Calculations on substitutional nitrogen on the oxygen site in tetragonal Sr₂CoO₂Br₂ (I4/mmm, tetragonal) (1/10 substitution) with HISS yield a total magnetization of the cell of 14 μ_B and a maximum local spin moment of 2.642 μ_B. With TM, we obtain for tetragonal ScZr₂ZnN (P4/mmm, tetragonal) a density of states N(E) averaged over approximately EF ± 0.4 eV of 0.466 states/eV per atom. With r2SCAN meta-GGA, we obtain for substitutional phosphorus on the oxygen site (next to 2 Bi) in rhombohedral Bi₆MoO₁₂ (R3̄, rhombohedral) (1/24 substitution) (remark: doubtful: the cells may differ in a second way, such as a distortion that only some of them made, so their differences needn't come from the stated change) a substitution energy of 5.10 eV. With r2SCAN meta-GGA, we obtain for tetragonal ScFeGe (P4/nmm, tetragonal) a density of states N(E) averaged over approximately EF ± 0.4 eV of 0.556 states/eV per atom, a spin polarisation of the electronic states near the Fermi level of -39.55 % and a maximum local spin moment of 2.918 μ_B. Measurements on ScFeGe (hexagonal Fe2P-type, P-62m) find an ordered moment of 0.53 μB (single crystal, for Fe, 4 K, single-crystal neutron diffraction). Calculations on Sc3CuZn3Si2 (P-62m) with r²SCAN+D3(BJ) yield a cell volume per atom of 15.8 Å³ per atom. Calculations on a slab model of the (110) surface of MnAu₈Cu₂ (around 8 Å in thickness, indices relative to the ordered structure's axes, outermost Au exchanged for Hg) with HSE06 hybrid DFT (remark: doubtful) yield a spin polarisation of the electronic states near the Fermi level of 9.58 %. Calculations on Re substituting for Al (site 1 of 2) in CaAl2O4 (P21/m) (1 in 8) with DFT (PBEsol) yield a substitution energy of 7.17 eV. Calculations on trigonal CsPbBiCl₆ (P312, trigonal) with DFT (PBEsol) yield an electron effective mass m* of 0.79 m₀. With HSE06 hybrid DFT, we obtain for the (110) surface of Zr4PtCu (P4/mmm) (7.0 Å film) an E_vac − EF of 3.73 eV. With DFT (PBEsol), we obtain for tetragonal TaCuZn₂ (P4mm, tetragonal) a density of states N(E) averaged over approximately EF ± 0.4 eV of 0.406 states/eV per atom. With DFT (PBEsol), we obtain for a neutral vanadium monovacancy in orthorhombic VCr₃ (Cmcm, orthorhombic) (supercell size: 32 atoms) a density of states N(E) averaged over approximately EF ± 0.4 eV of 0.762 states/eV per atom. With HSE06 hybrid DFT, we obtain for monoclinic Sr₂Ni₂SnSi₃ (Cm, monoclinic) a calculated Eg of 0.00 eV. With r2SCAN meta-GGA, we obtain for a neutral native calcium interstitial in orthorhombic CaMgCu (Pbcm, orthorhombic) (supercell size: 24 atoms) a maximum host-atom displacement Δr_max of 0.927 Å. Calculations on orthorhombic Rh₃Ni (Pmmm, orthorhombic) with PET-OMat-S (machine-learned potential) yield a lowest zone-center optical phonon frequency (negative if imaginary) of 121.5 cm-1. Calculations on the monoclinic Ag₄ZnIn₂(001) surface (C2/m, monoclinic) (14.6 Å thick film) with r²SCAN+SOC yield an E_vac − EF of 3.99 eV. Calculations on trigonal RuCu₃Al₆ (P3m1, trigonal) with MS-PBEl yield a density of states N(E) averaged over approximately EF ± 0.4 eV of 0.216 states/eV per atom.